GGA-PBEsol gives cubic SrTiO3 (space group Pm-3m) (-0.75% biaxial strain in the (001) plane) a CBM effective mass of 0.53 m₀. When SrTiO3 (Pm-3m) is measured, the electron mass is 1.5 mₑ (a cyclotron mass, at a low temperature, by quantum oscillations, on electron-doped single crystals). PET-OMat-S (machine-learned potential) predicts that CdInGaSe4 (space group I-4) (-4.5% biaxial strain in the (110) plane, other dimensions held) has an E_strained − E_unstrained of 28.98 meV atom⁻¹ and an average in-plane stress (σxx + σyy)/2 (tensile > 0) of -4.053 GPa. GGA-PBEsol gives HfLi2O6W (space group R3) (+3.6% uniaxial strain along [0001]) a calculated smallest direct gap of 2.956 eV. LDA+SOC predicts that a two-dimensional structure of Bi2S3 (bismuth sulphide) (on the lattice of Bi2Se3) has a calculated Eg of 0.48 eV. PBE+D3(BJ) predicts that HfS7SeZr3 (space group P3m1) (at 4.5 GPa) has a cell volume per atom of 20.1 A^3/atom. r²SCAN predicts that CoNiCu2 (space group Pmm2) (+1% uniaxial strain along [001]) has a magnetization M of 0.58 μB/atom. PW91 predicts that IrMn6Ni (space group P-6m2) has an electronic DOS in a window of about ±0.2 eV centered on the Fermi energy of 0.813 states/eV per atom. PBE+D3(BJ) gives Re2S3Te (space group P3m1) (on the lattice of W2S3Te) an electronic DOS in a window of about ±0.2 eV centered on the Fermi energy of 0.689 states/eV per atom, a spin polarization near EF of 18.42 % and a largest single-site spin moment (m_max) of 0.480 Bohr magnetons. r²SCAN predicts that TiO2 (titanium(IV) oxide) (space group P3_221) (+1.2% biaxial strain in the (11-20) plane) (remark: doubtful) has a directionally averaged hole effective mass (harmonic mean) of 1.714 m₀. When unstrained TiO2 (anatase, I41/amd) is measured, the hole mass is 0.8 m_e (298 K). Tersoff (force field) predicts that Ge5Si3 (space group Cm) (-4.5% biaxial strain in the (001) plane) has a cell volume per atom of 20.3 A^3/atom. GGA-PBE predicts that CsAlSeTe (space group Fmmm) (+3% uniaxial strain along [010], other dimensions held) has an average nearest-neighbor distance of 2.773 Å, a d_min(Cs–first shell) of 3.497 Å and a longest Cs bond length in the first coordination shell of 3.929 Å. WC gives Hf2O6PbSr (space group Pmm2) a directionally averaged hole effective mass (harmonic mean) of 0.733 m₀.